DFT results

Se1 Te1 W1 (space group P-6m2); r2SCAN+D3(BJ); a-axis lattice constant: 3.409 angstrom; c: 13.63 angstrom
Sb2 Se3 (space group Pnma); PBE+D4 (remark: doubtful: it includes the strain energy of another functional's geometry); ΔHf: -0.3 eV per atom [expt.: formation enthalpy -128 kJ/mol (at 298.15 K, by direct synthesis calorimetry)]